Computed values

formula & symmetry & case & method & remark & result & experimental value \\
\hline
K2PbCl4 & C2/m & +1.6% biaxial strain in the (001) plane & HSE06 hybrid DFT & - & calculated E$_{g}$ (direct) 4.397 eV; E$_{strained}$ − E$_{unstrained}$ 0.995 meV/atom; mean in-plane stress σ$_{∥}$ (positive = tensile) 0.417 GPa & - \\
Pt$_{3}$Al & Pm$\bar{3}$m, no. 221 & - & DFT-LDA & - & atomic volume 14.3 A^3/atom & - \\
In$_{6}$S$_{7}$ (hexaindium heptasulfide) & P2$_{1}$/m, no. 11 & +1.5% biaxial strain parallel to (001) & M08-SO & doubtful: the step to a band edge, which was taken from another method's bands, may not hold here & calculated band gap E$_{g}$ 2.78 eV & unstrained In6S7 (P21/m): band gap 0.64 eV (single crystal, electrical conductivity and Hall coefficient against temperature) \\
Li$_{2}$LaYS$_{4}$ & I$\bar{4}$m2, no. 119 & - & r2SCAN meta-GGA & - & hole conductivity effective mass (directional harmonic mean) 1.075 mₑ; median of the optical transition energies 6.315 eV & - \\
Pb$_{2}$GeSe$_{4}$ & P2$_{1}$/m, no. 11 & - & WC & doubtful & hole conductivity effective mass (directional harmonic mean) 0.545 mₑ & - \\
Li2MnSiSe4 & I-4 & - & HSE06 hybrid DFT & - & magnetic moment 0.00 μB/atom & - \\
Ga$_{2}$S$_{3}$ (digallium trisulfide) & I4$_{1}$md, no. 109 & ε = +2% along [001], all other strain components zero & mBJ & - & hole conductivity effective mass (directional harmonic mean) 0.934 mₑ & - \\
Pb$_{2}$Sn$_{2}$HgS$_{5}$ & Cm, no. 8 & +1.5% biaxial strain parallel to (001) & HSE06 hybrid DFT & - & distance from S to its farthest first-shell neighbor 3.218 Å; out-of-plane strain normal to (001) -1.164 % & - \\